DFT results

CBrN (Pmmn) / HSE06+BSE / E_b^exc of the direct-exciton ground state: 2.497 eV / excitation energy of the lowest-lying bright excitonic state: 4.045 eV / BSE refractive index at 589 nm: 1.786
Ag7Cd (Fm-3m) / PBEsol / formation enthalpy: -0.03 eV per atom
AgCrP2S6 (P2/c), +1.2% uniaxial strain along [001] / HSE12s (remark: not the ground state) / computed energy band gap: 2.29 eV [experiment: unstrained AgCrP2S6 (P2/c): optical gap 1.32 eV (300 K, absorption onset from transmission and reflection)]
GaAlN2 (Cm), -0.75% biaxial strain in the (100) plane / MACE-MPA-0 (machine-learned potential) / E_strain: 1.636 meV per atom / mean in-plane normal stress in the tension-positive convention: -3.171 GPa